Simulation summary

1. (0001)-oriented Na3LaO3 surface (space group #162): r2SCAN E_surf 0.22 J/m2
2. Ba2PaBi3 (space group #12): r2SCAN mass per unit volume 7.77 g/cc, formation energy ΔEcp relative to the most competing phases -47 meV atom⁻¹, cohesive energy 3.77 eV atom⁻¹
3. ScTaC (space group Pmmn): r2SCAN formation energy per atom -0.64 eV atom⁻¹
4. SrTe2 (space group #140): r²SCAN+U+rVV10 bulk modulus 37 GPa
5. Sr2H3I (space group #164): HSE06 theoretical lowest direct bandgap 3.59 eV
6. (110)-oriented pyrochlore In2Ru2O7 surface: r2SCAN E_vac − E_VBM 4.87 eV
7. (010)-oriented Sc2SiSe surface (space group #63): r²SCAN+rVV10 work function Φ 3.54 eV
8. NbRh6Be5 (space group #71): r2SCAN V/N 11.6 Å³ per atom
9. La5O2NS4 (space group #12): a photovoltaic cell's simulation (drift-diffusion, with HSE06's gap and AMSET on r²SCAN's bands) power conversion efficiency under 520 nm laser illumination 0.00 %
10. alpha-LaB3O6: r2SCAN shear modulus of elasticity 56 GPa, Young's modulus 147 GPa
11. FeAl2O4 (space group #141): r²SCAN+U V/N 9.7 Å³ per atom [experiment: FeAl2O4 (Fd-3m): volume 9.69 Å³/atom (diffraction)]
12. MgZrN2 (space group #141): diffusion Monte Carlo on cohesion (with LDA's fixed nodes) diffusion Monte Carlo cohesive energy 5.888 eV atom⁻¹
13. (130)-oriented Sc3Ni3Ga surface (space group #63), nonmagnetic calculation: r2SCAN work function Φ 3.83 eV
14. Sr2InTaO6 (space group #14): r²SCAN+rVV10 formation energy per atom -3.04 eV atom⁻¹
15. (0001)-oriented CaCuBi surface (space group #194): r2SCAN E_surf 0.79 J/m2
16. Bi2OSe2 (space group #129): r²SCAN+rVV10 mass per unit volume 8.22 g/cc, formation energy ΔEcp relative to the most competing phases 31 meV atom⁻¹, cohesive energy 3.39 eV atom⁻¹
17. BaCu3O4 (space group #65): r2SCAN shear modulus of elasticity 41 GPa, Young's modulus 106 GPa
18. delafossite AgScO2: r²SCAN+rVV10 mass per unit volume 5.63 g/cc, formation energy ΔEcp relative to the most competing phases -24 meV atom⁻¹, cohesive energy 5.80 eV atom⁻¹
19. MgZn2-type TiZn2: r²SCAN+DMFT at 600 K with a fixed double counting relative DMFT spectral weight of the magnetic ions at the poorer gap edge (taken as 0 for no gap or a gap set by a wide band) 0.00 %
20. K2Sn2S5 (space group #15): HSE06 theoretical lowest direct bandgap 2.61 eV
21. LiCa2Si2 (space group #127): r2SCAN shear modulus of elasticity 29 GPa, Young's modulus 71 GPa
22. BaCoTeO6 (space group P312): r²SCAN+U net magnetic moment μ 0.00 μ_B/atom
23. Ta2Cr3B4 (space group #12): r2SCAN maximum local magnetic moment 1.38 μ_B, spontaneous magnetization 0.00 T, spin polarization ratio at the Fermi energy (absolute value) 0.00 %, energy advantage of parallel spin alignment over the best alternative arrangement -22 meV per magnetic atom
24. Mn3Fe2Ge3 (space group P63/mcm): r²SCAN with spin-orbit coupling in second variation orbital contribution μL to the moment of the most magnetic atom in r²SCAN 0.014 μ_B
25. RbNa2P (space group Pmmn), (111) surface: r²SCAN+rVV10 E_surf 0.38 J/m2
26. MgAl2SnN4 (space group #121): r2SCAN formation energy per atom -1.01 eV atom⁻¹
27. Sb4As2Se3 (space group C2/m), (10-1) surface: r²SCAN+rVV10 E_surf 0.22 J/m2
28. CaNi2GeAs (space group #107): phonons alone in r²SCAN, at 300 K r2SCAN electron mean free path at 300 K 4.6 nm
29. (31-2)-oriented KSbB2O6 surface (space group #9): r2SCAN E_surf 0.91 J/m2
30. Ba3Sn4P6 (space group #11): r2SCAN V/N 29.4 Å³ per atom
31. C18S2F10 (space group #2): r²SCAN+D4 net magnetic moment μ 0.00 μ_B/atom
32. spinel CdGa2O4 (space group #227): r2SCAN net magnetic moment μ 0.00 μ_B/atom